First-principles data

| crystal | space group | case | functional | result | experiment |
|---|---|---|---|---|---|
| BeTe | F4̄3m | shear strain of +2.25% between the [110] and [001] directions | PBEsol | total energy per atom referenced to zero strain 1.773 meV/atom; shear stress 1.144 GPa | - |
| C₁₈H₁₂Br₄ | P1̄ | 4 GPa | r²SCAN+D3(BJ) | lattice parameter a 6.412 Å; b-axis lattice constant 6.937 Å; c-axis length 8.599 Å; D_calc 2.589 g/cc; mean nearest-neighbour distance 1.230 Å; minimum first-shell distance around C 1.076 Å | - |
| ordered AuGaS₁.₅Te₀.₅ | C2 | - | PBEsol | mean atomic volume 22.8 Å³/atom | - |
| GeSeTe | - | free-standing 2D crystal, biaxial strain ε_∥ = +1% | HSE06 | density of states N(E) averaged over approximately E_F ± 0.2 eV 0.322 states/eV per atom; total energy per atom referenced to zero strain 0.778 meV/atom; mean in-plane stress (σ_xx + σ_yy)/2 (negative in compression) 0.599 N/m | - |
| PtMn₃ | P4̄m2 | -1.6% uniaxial strain parallel to [100] | PBEsol | net magnetization 0.00 μB per atom | - |
| HfNiSi2 | Pmn21 | on the lattice of NiPtSi2 | LDA | density of states N(E) averaged over approximately E_F ± 0.2 eV 0.304 states/eV per atom | - |
| Sc5Pt4Sn | P4/mmm | - | r2SCAN | density of states N(E) averaged over approximately E_F ± 0.2 eV 0.561 states/eV per atom | - |
| Co₂Pd₃ | Cmmm | - | BEEF-vdW | mean atomic volume 14.1 Å³/atom | - |
| GaPdSr | P6̄2m | - | LDA | density of states N(E) averaged over approximately E_F ± 0.2 eV 0.545 states/eV per atom | - |
| ordered Sn₀.₅Ge₀.₅S₀.₅Se₁.₅ | P2₁/m | under biaxial strain of +4.5% in the (100) plane, other dimensions fixed | r²SCAN+D3(BJ) | calculated band gap E_g 0.41 eV | - |
| C31H19N3 | Cc | at 3 GPa | PET-OMat-S+D3(BJ) (machine-learned potential) | mean atomic volume 8.5 Å³/atom | C31H19N3 (Cc) at ambient pressure: volume = 10.31 Å³/atom (102 K, diffraction) |
| PdPt₂IrSi₄ | Pm | -1.6% uniaxial strain parallel to [001] | PET-OMAD-S (machine-learned potential) | mean atomic volume 14.5 Å³/atom | - |